Simulation summary

| crystal | space group | experiment | functional | volume [Å³ per atom] |
|---|---|---|---|---|
| Ce3K3GeSe8 | R-3m, No. 166 | - | r²SCAN+rVV10 | 31.1 |
| AlSr2O3Cl | P4/nmm, No. 129 | - | r2SCAN meta-GGA | 15.2 |
| CrCu13Si3S16 | P-43n, No. 218 | - | r2SCAN meta-GGA | 17.1 |
| CuLaSi | I4_1md, No. 109 | CuLaSi (P63/mmc): volume 21.41 Å³/atom (diffraction) | r2SCAN meta-GGA | 21.4 |
| C6H4MoN6O8Zn2 | I-42m, No. 121 | - | r²SCAN+rVV10 | 16.0 |
| Sc4Mg3In | I4/mmm | - | r2SCAN meta-GGA | 22.8 |
| NdPr2Rb3O6 | C2/m, No. 12 | - | r2SCAN meta-GGA | 19.2 |
| Pt3Li2Sb2 | R3m, No. 160 | - | r2SCAN meta-GGA | 17.3 |
| GaCa2Sr | Pnma, No. 62 | - | r2SCAN meta-GGA | 35.8 |
| CaCuIn5 | P4/mmm | - | r2SCAN meta-GGA | 23.6 |
| platinum(II) sulfate | Cc, No. 9 | - | r²SCAN+rVV10 | 13.7 |
| ZrCu3Te4 | P-43m, No. 215 | - | r²SCAN+rVV10 | 26.1 |
| InFe4Y | F-43m, No. 216 | - | r2SCAN meta-GGA | 15.9 |
| RhAuF6 | C2/m, No. 12 | - | r²SCAN+rVV10 | 12.7 |
| Zn3CoHf4 | P4/mmm, No. 123 | - | r2SCAN meta-GGA | 17.2 |
| Cu2PbCaF8 | I-4, No. 82 | - | r2SCAN meta-GGA | 13.7 |
| TiAcRbS4 | P2_1/m, No. 11 | - | r²SCAN+rVV10 | 28.9 |
| Fe2FrCl6 | C2, No. 5 | - | r²SCAN+U+rVV10 | 32.9 |
| ZnPtRuMn | F-43m, No. 216 | - | r2SCAN meta-GGA | 13.8 |
| Sn4In3CaBa2 | P-4m2, No. 115 | - | r2SCAN meta-GGA | 32.6 |
| InRh4Sr2Ge3 | P-4m2, No. 115 | - | r2SCAN meta-GGA | 19.4 |
| Cr2RbF7 | P2/m, No. 10 | - | r²SCAN+U | 15.4 |
| Ag3Mg9La | C2/m, No. 12 | - | r2SCAN meta-GGA | 21.8 |
| Be2MgTeO6 | C2/c, No. 15 | - | r2SCAN meta-GGA | 10.1 |